Within GGA-PBE, V substituting for Ta in TiTaNbC3 (space group P3m1) (1 in 4) is found to have a density of states within about 0.4 eV of the Fermi energy of 0.344 states/eV per atom. trigonal CaAs$_{2}$O$_{6}$ (space group P-31m) was studied in GGA-PBEsol, where its ΔH$_{f}$ equals -1.84 eV per atom. The (110) surface of NiSi2 (space group Fm-3m) (7.6 Å film) was studied in revPBE, where its density of states within about 0.2 eV of the Fermi energy equals 0.256 states/eV per atom. wurtzite gallium(III) phosphide(10-10) surface (space group P6$_{3}$mc) (9.9 Å thick film) was studied in LDA, where its computed band gap E$_{g}$ equals 1.27 eV. In the lab, GaP (P63mc) shows a band gap of 2.19 eV (nanostructure, film, 10 K, photoluminescence excitation). orthorhombic ordered InSe$_{0.5}$S$_{0.5}$ (space group Pmn2$_{1}$) was studied in MACE-MPA-0+D3(BJ) (machine-learned potential), where its lowest optical phonon frequency at Γ (imaginary shown as negative) equals 37.11 cm^-1. tetragonal MgGaN(100) surface (space group P4/nmm) (7.9 Å thick film) was studied in GGA-PBE (remark: doubtful: it includes the strain energy of another functional's geometry), where its surface energy σ equals 1.31 J m-2. Within B3LYP, a neutral Vac$_{Mo}$ center in tetragonal Ba$_{2}$CaMoO$_{6}$ (space group I4/m) (periodic cell with 40 atoms) is found to have a computed highest occupied to lowest unoccupied eigenvalue gap of 1.785 eV, a total magnetic moment per cell of 6 μ_B and a highest spin moment of any atom of 0.930 μ_B. Within r²SCAN, the (001) surface of Ta4InTe4Se4 (space group F-43m) (11.2 Å film) is found to have a density of states within about 0.2 eV of the Fermi energy of 0.388 states/eV per atom. Within GGA-PBEsol, orthorhombic ordered Zr$_{0.5}$Ti$_{0.5}$Si (space group Pmn2$_{1}$) is found to have a density of states within about 0.4 eV of the Fermi energy of 0.368 states/eV per atom. Within GGA-PBEsol, the (001) surface of FeB-type YNi (space group Pnma) (11.0 Å film) is found to have a computed band gap E$_{g}$ of 0.00 eV. Within PBE+D3(BJ), HfTiCl8 (space group P2) is found to have a cell length a of 6.050 angstrom, a b lattice parameter of 7.278 angstrom, a c of 6.198 angstrom, a D$_{calc}$ of 3.266 g cm⁻³, an average nearest-neighbor distance of 2.322 angstrom and a conventional unit cell angle β of 108.2 deg. Within r²SCAN, S substituting for Cl in InCl (space group Cmcm) (1 in 12) is found to have a computed widest gap in the density of states around E$_{F}$ of 0.819 eV and a computed highest occupied to lowest unoccupied eigenvalue gap of 0.000 eV. A Sb$_{Bi}$ center in rhombohedral GeBi$_{2}$Te$_{4}$ (space group R-3m) (1/8 substitution) was studied in rev-vdW-DF2, where its cell length a equals 4.351 angstrom, its c equals 41.41 angstrom, its average nearest-neighbor distance at the 6-coordinate dopant site equals 3.125 angstrom and its per-atom volume change ΔV/V$_{0}$ equals -0.546 %. The (11-20) surface of InAlPSb (space group P3m1) (8.5 Å film) was studied in GGA-PBE, where its valence band maximum below the vacuum level equals 4.88 eV. Within LDA, rhombohedral MgScGaO$_{4}$ (space group R3m) is found to have a computed widest gap in the density of states around E$_{F}$ of 3.215 eV and a computed highest occupied to lowest unoccupied eigenvalue gap of 3.215 eV. A vanadium-on-titanium substitution in orthorhombic TiTaC (space group Imma) (1/8 substitution) was studied in GGA-PBEsol, where its cell length a equals 6.232 angstrom, its b lattice parameter equals 6.272 angstrom, its c equals 7.998 angstrom, its average nearest-neighbor distance at the 3-coordinate dopant site equals 2.050 angstrom and its per-atom volume change ΔV/V$_{0}$ equals -1.273 %. A 2D form of monoclinic SnSSe (space group Cm) (2-layer-thick film) was studied in r²SCAN+D3(BJ) (remark: doubtful), where its electron affinity χ equals 5.31 eV. A 2D form of monoclinic ordered Hf$_{0.75}$Ti$_{0.25}$S$_{2}$ (space group P2/m) (thickness 1 layer) was studied in r²SCAN+D3(BJ), where its ΔH$_{f}$ equals -1.73 eV per atom. Within GGA-PBEsol, monoclinic Na$_{3}$In$_{2}$CoO$_{6}$ (space group C2/m) is found to have a mean atomic volume of 11.4 Å³/atom. Si2GeN4 (space group P1) was studied in B3LYP (remark: doubtful: it includes the strain energy of another functional's geometry), where its energy relative to the composition-weighted average of Ge$_{3}$N$_{4}$ and Si$_{3}$N$_{4}$ in their P31c forms equals 6.829 meV/atom. Within GGA-PBEsol, hexagonal yttrium oxide sulfide is found to have a mean atomic volume of 15.9 Å³/atom. A sheet of MoW3Se8 was studied in GGA-PBEsol, where its electron affinity χ equals 3.60 eV. Within r²SCAN, trigonal ordered W$_{0.5}$Mo$_{0.5}$N(11-20) surface (space group P3m1) (7.2 Å thick film) (remark: doubtful: it includes the strain energy of another functional's geometry) is found to have a surface energy σ of 1.30 J m-2. trigonal GaAl$_{2}$As$_{3}$(11-20) surface (space group P3m1) (8.0 Å thick film) was studied in r²SCAN, where its surface energy σ equals 0.80 J m-2. A neutral B$_{i}$ center in cubic TaV$_{4}$Mo (space group F-43m) (periodic cell with 24 atoms) was studied in GGA-PBEsol, where its density of states within about 0.4 eV of the Fermi energy equals 0.723 states/eV per atom. Within GGA-PBE, a neutral Vac$_{Bi}$ center in tetragonal BiCuSeO (space group P4/nmm) (32-atom supercell, elemental reference states) is found to have a formation energy of 0.96 eV. Within r²SCANh, a Li$_{Be}$ center in quartz-type beryllium fluoride (space group P3$_{1}$21) (x_Li = 11.1%) is found to have a computed widest gap in the density of states around E$_{F}$ of 8.839 eV, a computed highest occupied to lowest unoccupied eigenvalue gap of 0.403 eV, a total magnetic moment per cell of 1 μ_B and a highest spin moment of any atom of 0.266 μ_B. rhombohedral Hf$_{2}$CO (space group R-3m) was studied in LAK, where its density of states within about 0.4 eV of the Fermi energy equals 0.251 states/eV per atom. Within r²SCAN+rVV10, α-mercurous molybdate is found to have a mean interlayer distance of 5.788 angstrom. Within GGA-PBE, Ga substituting for Ge (6-fold site) in CoNi3Ge2Si2 (space group Pm) (12.5% Ga) is found to have a density of states within about 0.4 eV of the Fermi energy of 0.307 states/eV per atom. tetragonal ordered AlSb$_{0.25}$As$_{0.5}$P$_{0.25}$ (space group P-42m) was studied in GGA-PBE, where its mean atomic volume equals 24.4 Å³/atom. A Se$_{S}$ center (4-fold site) in tetragonal sodium tetrasulfide (space group I-42d) (1/16 substitution) was studied in GGA-PBE, where its cell length a equals 9.728 angstrom, its c equals 11.99 angstrom, its avg. dopant–NN distance equals 2.277 angstrom and its per-atom volume change ΔV/V$_{0}$ equals 1.231 %.